Crystal  Symmetry  Case  experiment  Method  Remark  Result
Ga₃BNAs₃  Cm  (0 1 0) surface, 3.7 Å film  -  HSE06 hybrid DFT  -  theoretical band gap 2.5 eV
CaCo2As2  P4/nmm  (100) surface, 4.0 Å film  -  DFT (PBEsol)  -  net moment 0.2 μB per atom
MgScCu₂Ga₂  P-3m1  neutral V_Mg, 36-atom cell  -  HSE06 hybrid DFT  -  density of states within about 0.4 eV of the Fermi level 0.392 states/eV per atom
Zr₂TiNbN₄  P4mm  (1 1 0) surface, 6.7 Å film  -  r2SCAN meta-GGA  -  surface energy 1.4 J/m²
antiperovskite Ca₃SnO  Pm-3m  -  -  rev-vdW-DF2  -  theoretical gap between filled and empty levels 0.000 eV
SnGe₇  Imm2  -  -  TPSS  -  density of states within about 0.4 eV of the Fermi level 0.073 states/eV per atom
PdPt₂AgO₆  Cmmm  -  -  DFT (PBEsol)  -  density of states within about 0.4 eV of the Fermi level 0.351 states/eV per atom; energy of mixing from Pt3AgO6 and Pd3AgO6 in the Cmmm structure -24.51 meV/atom
Mg₄Mo₃WN₈  Imm2  -  -  SevenNet-0 (machine-learned potential)  -  transverse speed of sound in a polycrystal 3.536 km/s; elastic Debye temperature 552.5 K
antimony sulfoiodide  C2/m  As_S, 1 in 12  undoped SbSI (paraelectric orthorhombic Pnma): band gap 1.89 eV (single crystal, 300 K, optical absorption spectroscopy)  rVV10  -  theoretical widest gap near the Fermi level 0.858 eV; theoretical gap between filled and empty levels 0.000 eV
WP2  Cmc21  -  -  r2SCAN+D3(BJ)+SOC  -  density of states within about 0.4 eV of the Fermi level 0.171 states/eV per atom
tetragonal AgBGeO4  I-4, no. 82  Zn on the B site, 1 in 4  -  HSE06 hybrid DFT  -  theoretical widest gap near the Fermi level 2.701 eV; theoretical gap between filled and empty levels 0.000 eV; net spin moment of the cell 1 μB; largest spin moment on one atom 0.127 μB
SrCa₂MgAu₄  R-3m  -  -  MS0  -  density of states within about 0.4 eV of the Fermi level 0.503 states/eV per atom
Sc₄Pt₂AuAg  R-3m  neutral Hᵢ, 32-atom cell  -  r2SCAN meta-GGA  -  density of states within about 0.4 eV of the Fermi level 0.630 states/eV per atom
LaRuGe  P4/nmm  neutral V_Ru, 24-atom cell  -  DFT (PBEsol)  -  density of states within about 0.4 eV of the Fermi level 0.758 states/eV per atom
Sr₂GdNbO₆  P2₁/c  Y_Sr, 25% Y  -  r2SCAN meta-GGA  -  largest spin moment on one atom 6.917 μB
Ta₂AuAl  P4mm  -  -  HSE06 hybrid DFT  doubtful: it includes the strain energy of another functional's geometry  energy of formation -0.2 eV per atom
CsRbIn2O2  Cm  (010) surface, 5.3 Å film  -  HSE06 hybrid DFT  doubtful: the cells may differ in a second way, such as a distortion that only some of them made, so their differences needn't come from the stated change  theoretical band gap 1.1 eV
MgV4GaC2  P-6m2  neutral C vacancy, 32-atom cell, from the pure elements  -  HSE06 hybrid DFT  doubtful: it includes the strain energy of another functional's geometry  defect formation energy 3.2 eV
AlB₂P₂As  Cmc2₁  neutral V_P (next to 2 B), 72-atom cell, from the pure elements  -  SCAN+rVV10  doubtful: it includes the strain energy of another functional's geometry  defect formation energy 2.9 eV
Zr₂IrNi₃Si₄  P-4m2  neutral V_Ir, 40-atom cell  -  r2SCAN meta-GGA  -  mean outward shift of the defect site's first shell of neighbours -0.210 Å; largest shift of a host atom 0.211 Å
chromium triiodide  -  Mn_Cr in a sheet, 1 in 8  -  HSE06 hybrid DFT  -  ionization potential 6.3 eV
Mg₂Cd₃S₅  R3m  neutral V_Mg (site 1 of 2), 30-atom cell  -  r2SCAN meta-GGA  -  net spin moment of the cell 1.927 μB; largest spin moment on one atom 0.354 μB
YAlN2  Pna21  (010) surface, 7.0 Å film  -  HSE06 hybrid DFT  -  theoretical smallest direct gap 2.969 eV
Mg₄As₃P₅  P1  -  -  r2SCAN meta-GGA  -  energy of formation -0.4 eV per atom